When BaSrPbZrO6 (F-43m) is calculated with MACE-MPA-0 (machine-learned potential), the mean atomic volume is 15.6 Å³ per atom.
We ran PBE+D3(BJ) on Se (R-3) and found that its mean atomic volume is 24.8 Å³ per atom. Measurements on Se (R-3) find a volume of 27.51 Å³/atom (diffraction).